Calculated properties

LaSAt in R-3m, Cl substituting for S, 1 in 8 | optB88-vdW | net spin magnetisation per cell 0.999 μB | largest atomic spin magnetic moment 0.084 μB
Hf<sub>6</sub>Zr<sub>2</sub>N in Fm-3m, Va<sub>Hf</sub><sup>0</sup>, 36 atoms/cell | hybrid DFT (HSE06) | DOS within ~0.4 eV of E<sub>F</sub> 0.785 states/eV per atom
Ba2AuO2I in R-3m, (11-20) surface, 4.3 Å film | DFT (PBEsol) | VBM depth below vacuum 3.57 eV
CaCoSi in P4/nmm, (100) facet, 9.7 Å slab | DFT (LDA) | workfunction 3.46 eV
Co3Ga2Sn2 in C2/m | hybrid DFT (HSE06) | magnetic moment 0.37 μB per atom
Ga4Se3S in Cm, sheet, 2 layers | rev-vdW-DF2 (remark: doubtful) | VBM depth below vacuum 5.84 eV
In3AlSb2As2 in Amm2 | DFT (r2SCAN) | calculated density 5.251 g cm⁻³ | nearest-neighbor distance averaged over all atoms 2.631 Å | a-axis lattice constant 4.400 Å | b lattice parameter 8.838 Å | lattice parameter c 12.44 Å | average bond length from Sb to its 4 closest atoms 2.761 Å
L11-ordered AuCu | EAM (force field) (remark: doubtful: it relaxed to a cell whose proportions differ from the given one's by over 8%) | mean atomic volume 13.9 Å³/atom [observed: AuCu (P4/mmm): volume = 14.39 Å³/atom (diffraction)]
Sn2BiSb3Te8 in Cm, neutral Te interstitial, 42-atom cell | r2SCAN+rVV10 | maximum host-atom displacement 1.004 Å
Ni<sub>2</sub>CuIn in I-4m2, Va<sub>Ni</sub><sup>0</sup> (site 2 of 2), 32 atoms/cell | DFT (PBEsol) | DOS within ~0.4 eV of E<sub>F</sub> 0.729 states/eV per atom
Ni<sub>2</sub>ZrGe<sub>2</sub> in P4/nmm, Si<sub>Ge</sub> (5-fold site), 1 in every 16 substituted | DFT (r2SCAN) | ΔE<sub>sub</sub> -0.65 eV
Zr<sub>4</sub>CoNi<sub>3</sub>Bi<sub>4</sub> in P-43m | DFT (r2SCAN) | mean atomic volume 20.1 Å³/atom